GFN1-xTB (tight binding) predicts that ordered Sn0.1Si0.9 in I-4m2 (+1% uniaxial strain parallel to [001]) has a volume of 23 Å³ per atom.
r²SCAN+D4 gives the cesium antimonide Cs3Sb in P6_3/mmc (constrained to the Cs3As lattice) (remark: doubtful: the gap is so narrow that the bands may be crossed or inverted) a theoretical direct gap E_g,dir of 0.149 eV. As measured, unstrained Cs3Sb (alloy, Fd-3m) has a band gap of 1.6 eV (300 K).
PBEsol+D3 predicts that ordered Cd0.5Zn0.5Te in P3m1 has an elastic modulus C13 of 36.85 GPa, an elastic modulus C33 of 88.96 GPa, an elastic modulus C44 of 14.27 GPa, a Poisson's ratio (Voigt–Reuss–Hill average) of 0.357, a longitudinal sound speed in the polycrystalline material of 3.535 km s⁻¹ and a transverse wave speed c_T in a polycrystalline solid of 1.666 km s⁻¹.
PBEsol gives the molybdenum thallium telluride Mo6TlTe8 in R-3 a theoretical E_gap of 0.0 eV.
PBE+D3(BJ) predicts that the vanadium tantalum molybdenum sulfide V2TaMoS8 in P-6m2 ((0001)-plane biaxial strain: +2.25%, cell clamped out of plane) has a magnetization M of 0.2 μB per atom.
PBE predicts that TiSi3O8 in P2/m has a theoretical direct gap E_g,dir of 1.181 eV.
MACE-MPA-0 (machine-learned potential) predicts that the lithium copper bismuth oxide LiCu4BiO4 in C2 ((001) in-plane biaxial strain of -1.5%) has an E_strained − E_unstrained of 1.127 meV/atom and an avg. in-plane stress (+ = tension) of -0.881 GPa.
PBEsol gives Mo6InSe8 Chevrel phase ((0001) in-plane biaxial strain of -1%) an out-of-plane strain normal to (0001) of 0.640 %.
PBE predicts that CaTiO3 in R3m (on the lattice of SrTiO3) has a wavenumber of the lowest-lying optical phonon at the Brillouin zone centre (negative if imaginary) of 25.57 1/cm.
PET-OMat-S (machine-learned potential) predicts that CdHg3SeTe3 in P4/mmm has an elastic modulus C44 of 15.16 GPa.
r²SCAN gives the cobalt lanthanum boride Co3LaB in Pm-3m a magnetization M of 0.2 μB per atom.
PBE predicts that CaMgCo2Al8 intermetallic in Cmmm ((001) in-plane biaxial strain of +2%) has a DOS near E_F (about ±0.4 eV) of 0.294 states/eV per atom, an E_strained − E_unstrained of 5.433 meV/atom and an avg. in-plane stress (+ = tension) of 2.393 GPa.